Computed values

* rocksalt CsCl [No. 225]: SevenNet-0 (machine-learned potential) V/N 43 Å³ per atom; vs measured: volume 43.24 Å³/atom (diffraction)
* NdLaCo10 [Pmmm], -1% biaxial strain in the (100) plane: GGA-PBE (remark: doubtful) DOS spin polarization near E$_{F}$ -43.16 %
* ZrRuN$_{2}$ [No. 123]: GGA-PBE net magnetization 0.1 Bohr magnetons per atom
* BiSbAs$_{2}$O$_{10}$ [No. 2], +1% equibiaxial strain in (100): HSE06@PBE calculated E$_{g}$^dir 2.301 eV
* InAlO$_{3}$ [No. 161]: SevenNet-l3i5 (machine-learned potential) (remark: without LO-TO splitting) highest optical phonon frequency at Γ 669 1/cm
* LaHfFe$_{4}$Si$_{4}$ [No. 12]: SevenNet-0 (machine-learned potential) lowest zone-center optical phonon frequency (negative if imaginary) 78.72 1/cm
* Pt3NiCu8 [Pmmm], -0.75% uniaxial strain along [100]: GGA-PBEsol cell parameter a 3.637 Å, unit-cell edge length b 3.692 Å, lattice parameter c 11.02 Å, density 12.94 g cm⁻³, average nearest-neighbor distance 2.579 Å, d$_{min}$(Cu–first shell) 2.565 Å
* NiCu$_{3}$ [No. 166]: GGA-PBEsol density 9.371 g cm⁻³, average nearest-neighbor distance 2.485 Å, cell parameter a 2.498 Å, lattice parameter c 24.54 Å, avg. NN distance at the Ni site (12 neighbors) 2.489 Å
* MgLu$_{2}$TiO$_{6}$ [No. 123], at the lattice parameters of MgLa$_{2}$TiO$_{6}$: GGA-PBEsol average nearest-neighbor distance 2.060 Å, avg. NN distance at the Lu site (12 neighbors) 2.764 Å
* BaZrGe$_{2}$ [No. 31], +1% uniaxial deformation along [010]: LDA maximum distance from Ge to its first-shell neighbors 3.225 Å, mean strain normal to the load axis -0.300 %
* A15 Ta$_{3}$Sn: r²SCAN average DOS within approximately ±0.2 eV of the Fermi level 1.117 states/eV per atom
* NbRh [No. 51], +1% uniaxial deformation along [010]: CHGNet 0.3.0 (machine-learned potential) V/N 16 Å³ per atom; vs measured: unstrained NbRh (Pmma): volume 15.25 Å³/atom (diffraction)
* BiBr$_{3}$ [No. 182], -3% equibiaxial strain in (0001): PET-OMat-S+D3(BJ) (machine-learned potential) V/N 33 Å³ per atom; vs measured: unstrained BiBr3 (C2/m): volume 36.37 Å³/atom (diffraction)
* In$_{4}$ScBAs$_{5}$N [No. 156]: PET-OMat-S (machine-learned potential) lowest zone-center optical phonon frequency (negative if imaginary) -136.5 1/cm
* ordered Hf$_{0.5}$Zr$_{0.25}$Ti$_{0.25}$O$_{2}$ [No. 121], +1% equibiaxial strain in (001): revPBE calculated electronic band gap 3.3 eV
* Hg$_{2}$BiBr [No. 166]: MACE-MPA-0 (machine-learned potential) V/N 31 Å³ per atom